Calculated properties

- AlCa2NbO6 in Fm-3m, #225: GGA-PBEsol calculated bandgap 3.01 eV
- As2SSe2 in R-3m, -1.2% uniaxial strain along [11-20]: HSE06+D3 electron band mass 0.16 m_0
- CeCo2Ga2 in I4/mmm, #139: GGA-PBEsol (remark: without LO-TO splitting) top zone-centre optical mode 295 cm⁻¹
- CsCl-type CdLa: PET-MAD-S 1.6 (machine-learned potential) cell volume per atom 30.1 Å³ per atom [experimental value: volume 29.66 Å³/atom (diffraction)]
- Ga2HgNiSr in P4/mmm, #123: GGA-PBEsol formation enthalpy -0.33 eV/atom
- V5IrSi2 in P-4m2: PET-OMat-S (machine-learned potential) (remark: without LO-TO splitting) top zone-centre optical mode 382 cm⁻¹
- Co2FeNi9 in P4/mmm, #123, at 2 GPa: HSE calculated bandgap 0.00 eV
- BiMn2Na3O6 in C2, #5: r²SCAN maximum local spin moment 3.665 μ_B
- keatite (silicon dioxide) in P43212, #96, -3% uniaxial strain along [110]: HSE calculated Eg (direct) 7.501 eV [experimental value: unstrained SiO2 (P42/mnm): optical gap 8.75 eV (single crystal, 290 K, optical absorption threshold)]
- GaInNb6 in Pm-3, #200, -1.2% uniaxial strain along [111]: optB88-vdW (remark: doubtful: the cells may differ in a second way, such as a distortion that only some of them made, so their differences needn't come from the stated change) density of electronic states g(E) within roughly 0.2 eV on either side of the Fermi level 1.381 states/eV per atom
- Y4Sb3Bi in Pmmm: PET-OMat-S (machine-learned potential) energy relative to the I4/mmm ordering -0.776 meV/atom
- alpha-cristobalite GeO2 in P41212: GGA-PBEsol (remark: without LO-TO splitting) top zone-centre optical mode 908 cm⁻¹ [experimental value: GeO2 (rutile, P42/mnm): highest zone-centre phonon 870 cm⁻¹ (B2g Raman)]
- CdPd3 in P63/mmc, #194: r2SCAN+rVV10 density of electronic states g(E) within roughly 0.2 eV on either side of the Fermi level 0.888 states/eV per atom
- AgAuBa in C2/m, #12, -2.25% uniaxial strain along [100]: r²SCAN cell volume per atom 28.5 Å³ per atom
- As2Sc4Se3 in C2/m, #12, +3% uniaxial strain along [010]: HSE calculated Eg (direct) 1.216 eV, E_strained − E_unstrained 6.506 meV/atom, axial stress under uniaxial loading (tensile positive) 3.008 GPa
- C4HN5 in P21/c, at 6 GPa: r2SCAN+D3(BJ)-ATM cell volume per atom 9.9 Å³ per atom [experimental value: C4HN5 (P21/c) at ambient pressure: volume 12.52 Å³/atom (110 K, diffraction)]
- beta-magnesium molybdate, +1.5% uniaxial strain along [100]: HSE unit-cell edge length a 10.45 Å, b 9.241 Å, c-axis length 7.013 Å, mass per unit volume 3.778 g/cm³, mean nearest-neighbour distance 1.801 Å, shortest Mo–neighbor distance in the first coordination shell 1.726 Å
- Cd3Hg2Se6Zn in P3m1, #156, on the lattice of Cd3Hg2ZnS6: Stillinger-Weber (force field) elastic constant C44 26.59 GPa, isotropic Poisson ratio (VRH) 0.338, polycrystalline P-wave velocity 3.971 km/s, vt (polycrystal) 1.967 km/s, Debye characteristic temperature from elastic data 227.9 K
- Ga5Al3P6As2 in Cm: PET-OMat-S (machine-learned potential) Debye characteristic temperature from elastic data 418.6 K
- Al2Ga4PSb5 in P3m1, #156, +0.75% uniaxial strain along [1-100]: r²SCAN (remark: doubtful: the gap is so narrow that the bands may be crossed or inverted) calculated Eg (direct) 0.121 eV
- Ag6Al5Ti in Cmmm, #65, +1.5% biaxial strain in the (001) plane: SevenNet-0 (machine-learned potential) cell volume per atom 17.0 Å³ per atom
- RbS2V in R-3m, #166: PET-OMat-S (machine-learned potential) elastic constant C44 31.32 GPa, isotropic Poisson ratio (VRH) 0.342, polycrystalline P-wave velocity 4.511 km/s, vt (polycrystal) 2.209 km/s, Debye characteristic temperature from elastic data 263.5 K
- Nb6GaPb in Pm-3: MS2 density of electronic states g(E) within roughly 0.2 eV on either side of the Fermi level 1.455 states/eV per atom
- As4CsN3O6 in P6/mmm, #191, +1.8% shear strain between [1-100] and [11-20]: GAM (remark: doubtful) hole conductivity effective mass (directional harmonic mean) 2.924 m_0
- Mn2Ni6Pt in C2/m, #12: GGA-PBEsol formation enthalpy -0.08 eV/atom
- Au4Ca3Sr in P3m1, #156: r²SCAN formation enthalpy -0.60 eV/atom
- MgAgZn2S4 in Ama2: r²SCAN cell volume per atom 21.1 Å³ per atom
- Al3NiPt2 in P-4m2, #115, at 16 GPa: LDA density of electronic states g(E) within roughly 0.2 eV on either side of the Fermi level 0.462 states/eV per atom
- VAg3 in Pm-3m: PBEsol+DMFT largest paramagnetic-state d-shell local moment at long times 3.557 μ_B, max. d-shell μ_inst 3.668 μ_B
- HfS2TaTe2 in P3m1, #156: r2SCAN+rVV10 unit-cell edge length a 3.656 Å, c-axis length 12.82 Å, mass per unit volume 7.598 g/cm³, mean nearest-neighbour distance 2.617 Å
- ST12 silicon: AM05 calculated bandgap 1.00 eV [experimental value: Si (diamond-type): band gap 1.1 eV (indirect)]
- Mg2LaTaO6 in R3: GGA-PBEsol formation enthalpy -3.06 eV/atom